* lanthanum tantalate (LaTaO<sub>4</sub>) (P-4m2): HSE calculated smallest direct gap 4.092 eV
* ScGaS<sub>3</sub> (P3m1), at 1.5 GPa: HSEsol calculated smallest direct gap 2.370 eV
* KAlZr2O6 (Amm2): r²SCAN0 calculated smallest direct gap 5.958 eV
* cubic cadmium sulphide (F-43m): GW (G₀W₀@PBE) calculated smallest direct gap 2.107 eV; vs experiment: band gap = 2.42 eV (sphalerite, 298 K)
* Cd<sub>2</sub>Hg<sub>2</sub>ZnS<sub>5</sub> (Imm2): LDA calculated smallest direct gap 0.538 eV
* PbSnS<sub>2</sub> (R-3m): B3PW91 calculated smallest direct gap 0.740 eV
* silver aluminate (AgAlO<sub>2</sub>) (P6<sub>3</sub>/mmc): GW (G₀W₀@PBE) calculated smallest direct gap 3.796 eV
* WMoO<sub>6</sub> (P4mm), under biaxial strain of +2.4% in the (001) plane: GGA-PBE calculated smallest direct gap 0.154 eV
* sulvanite-type copper tantalum selenide (P-43m): PBE0 calculated smallest direct gap 3.763 eV
* Al<sub>3</sub>GaP<sub>4</sub> (P-43m), under biaxial strain of +1.6% in the (111) plane: GGA-PBEsol calculated smallest direct gap 1.369 eV
* gallium phosphide (GaP) (R-3m): HSE calculated smallest direct gap 1.934 eV; vs experiment: GaP (F-43m): smallest direct gap = 2.88 eV (0 K, optical absorption)
* Li2P3 (C2/m): LDA calculated smallest direct gap 0.708 eV
* Sr3GeS (P3m1): LDA calculated smallest direct gap 0.704 eV
* WMoSe<sub>4</sub> (Pmmn), [001] axis strained by -4.5%, remaining dimensions unchanged: PBE0 calculated smallest direct gap 2.182 eV; vs experiment: unstrained WMoSe4 (alloy, P63/mmc): smallest direct gap = 1.6 eV (80 K, reflectance)
* cubic perovskite calcium hafnate (Pm-3m): HSE06@PBE calculated smallest direct gap 5.761 eV
* Sn<sub>2</sub>Ge<sub>3</sub>S<sub>2</sub>Te<sub>3</sub> (Cm), [010] axis strained by -2.4%, remaining dimensions unchanged: GGA-PBEsol (remark: doubtful: the gap is so narrow that the bands may be crossed or inverted) calculated smallest direct gap 0.193 eV
* Ga<sub>2</sub>Al<sub>3</sub>Sb<sub>2</sub>As<sub>3</sub> (Cm): r²SCAN calculated smallest direct gap 1.365 eV
* aluminum antimonide (AlSb), (110)-plane biaxial strain: +3%, cell clamped out of plane: HSE06@PBE calculated smallest direct gap 1.324 eV; vs experiment: unstrained AlSb (zincblende, F-43m): smallest direct gap = 2.3 eV (0 K, at zone centre)
* zinc silicon nitride (ZnSiN<sub>2</sub>) (R-3m): HSE06@PBE calculated smallest direct gap 4.085 eV
* Cu<sub>2</sub>PbO<sub>2</sub> (C2/c): PBE+rVV10L calculated smallest direct gap 0.770 eV; vs experiment: band gap = 1.7 eV (powder, optical measurement)
* bismuth(III) sulfide (Bi<sub>2</sub>S<sub>3</sub>), nanosheet: HSE06@PBE calculated smallest direct gap 2.039 eV
* Bi<sub>6</sub>Se<sub>2</sub>Te<sub>7</sub> (C2/m): r²SCAN+D3(BJ) calculated smallest direct gap 0.751 eV
* tin(IV) chloride (SnCl<sub>4</sub>) (P2/c), under biaxial strain of +0.8% in the (001) plane: HSE06@PBE calculated smallest direct gap 3.766 eV
* Mg<sub>4</sub>SnSiO<sub>8</sub> (P2/m), at 12 GPa: HSE06@PBE calculated smallest direct gap 5.644 eV
* InBNAs (P-6m2), at 0.5 GPa: PBE+D4 (remark: doubtful: the k-points may have missed a band edge, or a crossing of bands) calculated smallest direct gap 0.397 eV
* InAl<sub>2</sub>N<sub>3</sub> (Cc), under biaxial strain of +1.5% in the (010) plane: PBE0@PBE calculated smallest direct gap 3.785 eV
* Pb<sub>2</sub>LaTaO<sub>6</sub> (Amm2): PBE0@PBE calculated smallest direct gap 5.000 eV
* Ga<sub>2</sub>AlSb<sub>3</sub> (Pm), [001] axis strained by +2%, remaining dimensions unchanged: HSE06@PBE calculated smallest direct gap 0.763 eV
* zinc-blende BeS (F-43m): HSE06@PBE calculated smallest direct gap 6.814 eV
* Sn<sub>5</sub>ZnO<sub>6</sub> (Pmm2): optB88-vdW calculated smallest direct gap 1.518 eV
* InAl<sub>2</sub>PAs<sub>2</sub> (I-4m2), at 2 GPa: GLLB-SC calculated smallest direct gap 2.391 eV
* 14H-silicon carbide, (0001)-plane biaxial strain: +1.6%, cell clamped out of plane: GGA-PBEsol calculated smallest direct gap 2.795 eV; vs experiment: unstrained SiC (3C, F-43m): smallest direct gap = 6.0 eV (298 K)